## CsNiCl3-type cesium cadmium bromide, -0.5% axial strain in the [0001] direction
PBEsol results
average electron effective mass: 0.30 m_0

## δ-niobium nitride
BLYP results
polycrystalline Poisson's ratio ν (Hill average): 0.331
longitudinal wave speed cL in a polycrystal: 7.280 km s⁻¹
aggregate shear-wave velocity VS: 3.663 km s⁻¹
θD^el: 544.9 K
experimental value: Poisson's ratio 0.26 (sound velocity), Debye temperature 363 K (calorimetric, heat capacity); NbN (hexagonal epsilon-NbN, P63/mmc): longitudinal speed of sound 8.77 km/s (ceramic, 300 K, ultrasonic interferometry), transverse speed of sound 4.91 km/s (ceramic, 300 K, ultrasonic interferometry)

## In2PAs (P-4m2, no. 115)
PBEsol results
ρ: 5.202 g/cm³
average nearest-neighbour interatomic distance: 2.577 angstrom
a-axis length: 4.231 angstrom
c lattice constant: 5.984 angstrom
⟨dNN⟩ (In site, 4-fold coordination): 2.591 angstrom

## GeSi3C4 (P3m1, no. 156), +0.75% equibiaxial strain in (0001)
PBE results
theoretical minimum vertical band gap: 3.276 eV

## intermetallic PtPdIn2 (C2/m, no. 12)
PET-OMAD-S (machine-learned potential) results
min. optical phonon freq. at Γ (imag. as negative): 75.40 cm-1

## hafnium cobalt nickel silicide (Hf3CoNiSi3) (Amm2, no. 38), -0.8% equibiaxial strain in (001)
SevenNet-0 (machine-learned potential) results
atomic volume: 15.2 Å3/atom

## HgSn3 (P63/mmc)
r²SCAN results
atomic volume: 26.4 Å3/atom

## 39R-SiC (R3m), +2.25% uniaxial strain along [0001]
r2SCAN+rVV10 results
average electron effective mass: 0.50 m_0
experimental value: unstrained SiC (α, wurtzite, P63mc): electron mass 0.6 m_e

## GeBi3GaSe7 (P3m1, no. 156)
r²SCAN results
remark: doubtful: it includes the strain energy of another functional's geometry
enthalpy of formation: -0.37 eV/atom

## magnesium manganese selenide (MgMnSe2) (Cm, no. 8)
PET-OMat-S+D3(BJ) (machine-learned potential) results
remark: without LO-TO splitting
highest Γ-point phonon frequency: 316 cm-1

## NbPtTe4 (P2/m)
r2SCAN+D3(BJ) results
N(E) within ~0.2 eV of EF: 0.619 states/eV per atom

## 1T-TiSe2 (P-3m1), +1.6% biaxial strain in the (0001) plane, other dimensions held
rev-vdW-DF2 results
N(E) within ~0.2 eV of EF: 0.298 states/eV per atom
Fermi-surface average of vF: 3.504 10⁵ m/s
energy relative to the unstrained structure: 4.139 meV atom⁻¹
average in-plane normal stress (+ tensile, − compressive): 2.125 GPa

## zinc gallium telluride (ZnGa2Te4) (Fmm2, no. 42)
PET-OMat-S (machine-learned potential) results
atomic volume: 31.5 Å3/atom

## GeSi4 (R3m), -1.5% uniaxial strain along [11-20]
PBE results
hole eff. mass (directional harmonic avg.): 0.190 m_0

## zinc germanide (Zn3Ge2) (P4/mbm, no. 127), 8 GPa
PBE results
a-axis length: 6.595 angstrom
c lattice constant: 3.764 angstrom
ρ: 6.925 g/cm³
average nearest-neighbour interatomic distance: 2.570 angstrom
smallest first-neighbour distance of zinc: 2.561 angstrom
longest Zn bond length in the first coordination shell: 2.779 angstrom

## Cu4SnP4 (P-43m)
r²SCAN results
enthalpy of formation: 0.09 eV/atom